compound & space group & case & functional & average volume per atom [A^3/atom] & measured \\
\hline
3R-AgNiO2 & R-3m & -0.8% uniaxial strain along [11-20] & PBE & 11.7 & unstrained AgNiO2 (R-3m): volume = 11.45 Å³/atom (diffraction) \\
Fe$_2$Co$_2$N & P4/mmm & -1.2% (001) biaxial strain & PBE & 10.4 & - \\
Rb$_3$TiF$_7$ & P4/mbm & - & PBE & 18.9 & volume = 18.28 Å³/atom (diffraction) \\
Ni$_2$AuCuSn$_4$ & P2/m & - & r²SCAN & 18.7 & - \\